| formula | space group | case | method | remark | result | experimental value |
|---|---|---|---|---|---|---|
| Li2MgSiS2Te2 | C2 | - | hybrid DFT (HSE06) | - | computed minimum direct band gap 3.095 eV | - |
| ordered Ge2.5Si2.5C2 | R3m | under an applied pressure of 4 GPa | DFT-PBEsol | - | volume per atom 14.2 Å3/atom | - |
| C6H4IN3 | Fdd2 | - | DFT (LDA) | doubtful | electron band mass 1.35 m_0 | - |
| C12H4At4Se2S4 | P-1 | - | rVV10 | doubtful: the cell isn't fully relaxed | density of electronic states g(E) within roughly 0.4 eV on either side of the Fermi level 0.242 states/eV per atom | - |
| LuAuTe2 | R-3m | - | r2SCAN+SOC | - | volume per atom 27.7 Å3/atom | - |
| B4BiAsSb2 | Amm2 | - | DFT (LDA) | - | photon energy at which the absorption coefficient reaches 10 μm⁻¹ 2.525 eV; reflectivity at 589 nm 36.97 %; refractive index n (λ = 589 nm) 4.100; optical constant k at λ = 589 nm 0.091; refractive index n (λ = 193 nm) 1.433; optical constant k at λ = 193 nm 3.209 | - |
| MoRu3Si2 | P4/mmm | - | DFT (r2SCAN) | - | density of electronic states g(E) within roughly 0.2 eV on either side of the Fermi level 0.369 states/eV per atom; GH 136.3 GPa; E_Hill 353.5 GPa; single-crystal elastic constant C11 541.0 GPa; single-crystal elastic constant C12 136.5 GPa; single-crystal elastic constant C13 198.8 GPa | - |
| Co5Cu | P-6m2 | - | PET-OMat-S (machine-learned potential) | - | GH 81.51 GPa; E_Hill 210.4 GPa; single-crystal elastic constant C11 294.1 GPa; single-crystal elastic constant C12 127.9 GPa; single-crystal elastic constant C13 86.29 GPa; single-crystal elastic constant C33 318.8 GPa | - |
| ZrGe2 | P6222 | - | OFR2 | - | volume per atom 17.8 Å3/atom | ZrGe2 (Cmcm): volume = 17.78 Å³/atom (diffraction) |
| Ga3AlN3P | R3m | - | rMGGAC | - | electron band mass 0.21 m_0 | - |
| TiZrCoSi2 | C2/m | - | PET-OMat-S (machine-learned potential) | - | bulk modulus B0 157 GPa | - |
| Cr8Al | I4/mmm | -0.5% uniaxial strain along [001] | DFT (r2SCAN) | - | length of lattice vector a 8.575 Å; unit cell dimension c 2.815 Å; density ρ 7.106 g/cm³; average nearest-neighbor distance 2.403 Å; minimum first-shell distance around Cr 2.313 Å; longest Cr–neighbour distance in the first coordination sphere 2.990 Å | - |
| Mn2CoGa3 | P4/mmm | - | PBEsol+DMFT | - | largest long-lived d-shell local moment in the paramagnetic state 2.776 μ_B; instantaneous d-shell moment (maximum over sites) 3.126 μ_B | - |
| Ag4CuCl5 | R3m | - | B3LYP | - | computed minimum direct band gap 2.336 eV | - |
| CsRbMgCrH6 | P3m1 | ferromagnetic (10-11) planes stacked antiferromagnetically | HSEsol | - | magnetization M 0.00 Bohr magnetons per atom | - |
| Ag2ZnSnS4 | I-42m | under an applied pressure of 3 GPa | GLLB-SC | - | computed electronic band gap 1.37 eV | - |
| K2PbZn2S4 | C2/m | - | DFT-PBEsol | - | hole effective mass (harmonic mean over directions) 1.042 m_0 | - |
| SrNiO3 | P63mc | - | PBEsol+DMFT | - | largest long-lived d-shell local moment in the paramagnetic state 0.045 μ_B; instantaneous d-shell moment (maximum over sites) 1.181 μ_B | - |
| In7AlSb8 | Amm2 | -3% uniaxial strain along [010] | DFT-PBEsol | - | ΔE vs. the undeformed cell 5.026 meV per atom; σ (uniaxial, tension positive) -1.703 GPa | - |
| Cu3Au-type Ni3In | - | +5.4% [110]/[001] shear strain | HISS | - | density of electronic states g(E) within roughly 0.2 eV on either side of the Fermi level 0.199 states/eV per atom; spin polarization near EF 15.93 %; maximum site-projected spin moment 0.864 μ_B | - |
| AgPd2Zn | Fm-3m | at the lattice parameters of MgPd2Zn | hybrid DFT (HSE06) | - | computed electronic band gap 0.00 eV | - |
| Pt2Si3 | P-4c2 | - | DFT-PBEsol | - | formation energy per atom -0.28 eV/atom | - |
| Ir2CdGa | Fm-3m | - | PET-MAD-S 1.6 (machine-learned potential) | - | polycrystalline longitudinal elastic wave velocity vl 4.108 km/s; aggregate shear-wave velocity VS 2.045 km/s; Debye temperature derived from elastic moduli 275.6 K | - |
| Fe2NiPb | P4/mmm | - | DFT-PBEsol | - | bulk modulus B0 149 GPa | - |
| Pd8Ni3Pt | P1 | uniaxial [100] strain of +1.6% | optPBE-vdW | - | magnetization M 0.44 Bohr magnetons per atom | - |
| C2N2 | Pbca | under an applied pressure of 0.5 GPa | DFT (LDA) | - | computed minimum direct band gap 4.678 eV | - |
| ordered Cs2CaCl2I0.5Br1.5 | Amm2 | uniaxial [010] strain of -0.5% | hybrid DFT (HSE06) | - | volume per atom 39.4 Å3/atom | - |
| Cu4NiSi2S7 | C2 | under an applied pressure of 3 GPa | r2SCAN-L | - | density of electronic states g(E) within roughly 0.4 eV on either side of the Fermi level 0.382 states/eV per atom; spin polarization near EF -17.88 %; maximum site-projected spin moment 1.050 μ_B | - |
| Ni3Ag5 | Cmmm | in the ferromagnetic phase | MS-PBEl | doubtful | magnetization M 0.14 Bohr magnetons per atom | - |
| Pt2NiGe | Fmmm | - | DFT-PBEsol | - | computed electronic band gap 0.00 eV | - |
| TaV2Si6 | C222 | under an applied pressure of 7.5 GPa | PBEsol+DMFT | - | largest long-lived d-shell local moment in the paramagnetic state 0.199 μ_B; instantaneous d-shell moment (maximum over sites) 1.825 μ_B; quasiparticle mass enhancement 1.149 | - |
| C52H46O4 | P-1 | under an applied pressure of 1 GPa | rVV10 | - | length of lattice vector a 8.533 Å; unit cell dimension b 8.967 Å; unit cell dimension c 11.56 Å; density ρ 1.395 g/cm³; average nearest-neighbor distance 1.136 Å; minimum first-shell distance around H 0.997 Å | C52H46O4 (P-1): a = 8.924, b = 9.155, c = 11.963 Å (single crystal, 100 K, single-crystal X-ray diffraction, on the paper's own axes) |